DFT results

Within DFT (r2SCAN), rock-salt ScN (Fm-3m) (biaxially strained by +0.5% in the (001) plane) (remark: without LO-TO splitting) is found to have a top zone-centre optical mode of 316 cm⁻¹. In experiments on ScN (Fm-3m), the highest zone-centre phonon is 340.7 cm⁻¹ (film, spectroscopic ellipsometry).
Cu<sub>4</sub>CaSb<sub>12</sub> (Im-3) was studied in PET-OMat-S (machine-learned potential) (remark: without LO-TO splitting), where its top zone-centre optical mode equals 165 cm⁻¹.
MgTaCo6 (P4/mmm) was studied in hybrid DFT (HSE06) (remark: doubtful: the run may have ended in a false, metastable or unconverged electronic or spin state; without LO-TO splitting), where its top zone-centre optical mode equals 345 cm⁻¹.
Al<sub>6</sub>PtRh<sub>5</sub> (Cmmm) was studied in SevenNet-l3i5 (machine-learned potential) (remark: without LO-TO splitting), where its top zone-centre optical mode equals 364 cm⁻¹.
Within MACE-MPA-0 (machine-learned potential), Mo<sub>3</sub>Ru<sub>2</sub>Nb<sub>3</sub> (Immm) (remark: without LO-TO splitting) is found to have a top zone-centre optical mode of 239 cm⁻¹.
GaPd<sub>3</sub>AuNi (P-6m2) was studied in PET-OMat-S (machine-learned potential) (remark: without LO-TO splitting), where its top zone-centre optical mode equals 232 cm⁻¹.
Within CHGNet 0.3.0+D3(BJ) (machine-learned potential), HoSCl (Pmmn) (remark: without LO-TO splitting) is found to have a top zone-centre optical mode of 224 cm⁻¹.
Within r²SCAN+D3(BJ), C<sub>4</sub>H<sub>4</sub>N<sub>6</sub>S<sub>2</sub> (C2/c) (pressure: 4 GPa) (remark: without LO-TO splitting) is found to have a top zone-centre optical mode of 3267 cm⁻¹.
GaBN<sub>2</sub> (R3m) was studied in optB88-vdW (remark: without LO-TO splitting), where its top zone-centre optical mode equals 1058 cm⁻¹.
Within DFT-PBEsol, NpSbSe (P4/nmm) (remark: without LO-TO splitting) is found to have a top zone-centre optical mode of 173 cm⁻¹.
YScGe (I4/mmm) was studied in PET-OMat-S (machine-learned potential) (remark: without LO-TO splitting), where its top zone-centre optical mode equals 241 cm⁻¹.
Within EAM (force field), Al<sub>5</sub>Pd<sub>3</sub> (Pmmm) (remark: doubtful: it relaxed to a cell whose proportions differ from the given one's by over 8%; without LO-TO splitting) is found to have a top zone-centre optical mode of 289 cm⁻¹.
Cr<sub>3</sub>Mo<sub>2</sub>C<sub>2</sub> (C2/m) was studied in SevenNet-l3i5 (machine-learned potential) (remark: without LO-TO splitting), where its top zone-centre optical mode equals 660 cm⁻¹.
CdMg<sub>3</sub>Ba<sub>4</sub> (P4/mmm) was studied in hybrid DFT (HSE06) (remark: without LO-TO splitting), where its top zone-centre optical mode equals 151 cm⁻¹.
Within MACE-MPA-0 (machine-learned potential), CdSbO<sub>2</sub>Cl (C2/m) (remark: without LO-TO splitting) is found to have a top zone-centre optical mode of 562 cm⁻¹.
Within hybrid DFT (HSE06), AlZnAgPd (F-43m) (remark: without LO-TO splitting) is found to have a top zone-centre optical mode of 231 cm⁻¹.